Stillinger-Weber (force field) predicts that SSe3Zn4 in Cm ((001) biaxial strain, ε = -1%) has a volume of 21.8 Å³ per atom.
v2-sregTM gives Cs4BeSb2 in R-3m an electron effective mass of 0.34 electron masses.
DFT (PBEsol) gives C2Sr-I ((110) biaxial strain, ε = +1.2%) a volume of 18.8 Å³ per atom. Measurements on unstrained C2Sr (I4/mmm) find a volume of 19.09 Å³/atom (diffraction).
DFT (LDA) gives Mg2Sc6O in Fm-3m (remark: without LO-TO splitting) a highest zone-center phonon of 413 cm⁻¹.